According to r²SCAN, ZnCdW₂Se₈ [P2, monoclinic] has a ΔEf of -0.25 eV per atom. At the rev-vdW-DF2 level, a freestanding sheet of AsSeCl [P3m1, trigonal] (1 layer) shows a ΔEf of -0.38 eV per atom. At the MACE-MPA-0 (machine-learned potential) level, La₂Ru₂Ir₂As₃P [C2, monoclinic] (remark: doubtful: it relaxed to a cell whose proportions differ from the given one's by over 8%) shows a ΔEf of -0.83 eV per atom. According to GGA-PBEsol, zinc selenide (ZnSe) [R3m, rhombohedral] has a ΔEf of -0.67 eV per atom. In experiments on ZnSe (F-43m), the formation enthalpy is -170 kJ/mol (give or take 0.022, at room temperature, by oxide-melt solution calorimetry).